Simulation summary

hcp Mg [P6₃/mmc, #194] was studied in DFT (LDA), where its bulk modulus B equals 40 GPa. Experimentally, it has a bulk modulus of 35.4 GPa (300 K).
MoTiN₂ [P6̄m2, #187] (at the lattice parameters of HfTiN₂) was studied in DFT-r2SCAN, where its near-Fermi-level density of states (DOS, window half-width ≈ 0.2 eV) equals 0.679 states/eV per atom, its mean carrier speed at the Fermi energy equals 3.023 10⁵ m/s, its direction-averaged Drude plasma frequency equals 4.177 eV, its in-plane Drude plasma frequency equals 4.226 eV, its intraband plasma frequency ω_p (E ∥ c) equals 4.077 eV and its mean ρ_0 × λ over crystal directions equals 9.530 10⁻¹⁶ Ω m².
B₂NAs [P4̄m2, #115] (biaxially strained by -1% in the (100) plane) was studied in DFT-PBE, where its E(ε) − E(0) equals 3.019 meV atom⁻¹ and its average in-plane stress (tensile positive) equals -5.138 GPa.
K2PdF4 [P4/mmm] was studied in PET-MAD-S 1.6 (machine-learned potential), where its modulus of rigidity (Hill average) equals 13.49 GPa, its polycrystalline Young's modulus (Hill) equals 34.36 GPa, its elastic stiffness coefficient c11 equals 49.99 GPa, its elastic stiffness coefficient c12 equals 12.56 GPa, its elastic stiffness coefficient c13 equals 15.40 GPa and its elastic stiffness coefficient c33 equals 41.56 GPa.
NiB [Cmcm, #63] (biaxially strained by -3.6% in the (100) plane) was studied in DFT-PBEsol, where its first-shell B bond distance (max.) equals 1.735 Å and its strain perpendicular to the (100) plane equals 4.251 %.
rock-salt BaTe [Fm-3m] (-2% biaxial strain in the (110) plane) was studied in DFT (LDA), where its calculated VBM–CBM gap equals 1.24 eV.
Within DFT-r2SCAN, TiCuAl4 [I4/mmm] is found to have a mass density of 3.287 g/cm3, a ⟨d_NN⟩ of 2.634 Å, a unit-cell parameter a of 6.367 Å, a lattice parameter c of 5.467 Å and an average of the 10 shortest interatomic distances from the Ti site of 2.654 Å.
face-centered cubic Pt was studied in DFT-r2SCAN, where its bulk modulus B equals 273 GPa. In experiments on Pt (Fm-3m), the bulk modulus is 278 GPa (compressibility).
Ru [Fm-3m] was studied in DFT-PBEsol, where its bulk modulus B equals 344 GPa. In experiments on Ru (P63/mmc), the bulk modulus is 320.8 GPa (300 K).
Within WC, α-Li₂O (shear strain of +1.5% between the [001] and [110] directions) is found to have an E(ε) − E(0) of 0.295 meV atom⁻¹ and a stress in shear of 0.756 GPa.
LaB6 [Pm-3m] was studied in MS2, where its volume per atom equals 10.1 A^3/atom. Measurements on it find a volume of 10.26 Å³/atom (diffraction).
Within DFT-PBEsol, rock-salt NbC [Fm-3m] (+1.6% biaxial strain in the (111) plane) is found to have a volume per atom of 11.2 A^3/atom. Experimentally, unstrained NbC (Fm-3m) has a volume of 11.16 Å³/atom (diffraction).